r2SCAN meta-GGA predicts that orthorhombic Cs$_4$AuBr$_3$ (Cmmm, no. 65) has an atomic volume of 48.8 Å^3/atom. DFT (PBEsol) gives monoclinic LaTl$_5$Te$_4$ (C2/m, no. 12) an atomic volume of 35.6 Å^3/atom. r2SCAN+D3(BJ) gives monoclinic ZrTe$_3$ (P2$_1$/m, no. 11) an atomic volume of 29.4 Å^3/atom. In experiments on ZrTe3 (P21/m), the volume is 28.95 Å³/atom (293 K, diffraction). PET-OMat-S (machine-learned potential) predicts that trigonal Ni$_9$PbGe$_2$ (P$\bar{3}$m1, no. 164) has an atomic volume of 12.2 Å^3/atom. DFT (PBEsol) predicts that monoclinic Mg$_2$Hg$_2$PbGe$_3$As$_8$ (C2, no. 5) has an atomic volume of 26.0 Å^3/atom. PET-OMat-S (machine-learned potential) gives CoRhAs2 (P21/m) an atomic volume of 14.7 Å^3/atom. r2SCAN+D3(BJ)-ATM predicts that monoclinic ZrSnS$_4$ (P2$_1$, no. 4) has an atomic volume of 21.7 Å^3/atom. r2SCAN+rVV10 predicts that monoclinic HfZrTaTe$_6$ (Cm, no. 8) has an atomic volume of 29.4 Å^3/atom. PET-OMat-S (machine-learned potential) predicts that orthorhombic LaY$_2$RhPd$_2$Sn$_3$ (Amm2, no. 38) has an atomic volume of 22.5 Å^3/atom. rVV10 predicts that monoclinic Hf$_2$STe$_3$ (C2/m, no. 12) has an atomic volume of 30.6 Å^3/atom. HSE06 hybrid DFT predicts that tetragonal Rb$_2$SnBrCl$_5$ (I4mm, no. 107) has an atomic volume of 31.6 Å^3/atom. DFT (PBEsol) gives orthorhombic Au$_2$SnTiTe$_4$ (Fmm2, no. 42) an atomic volume of 32.0 Å^3/atom.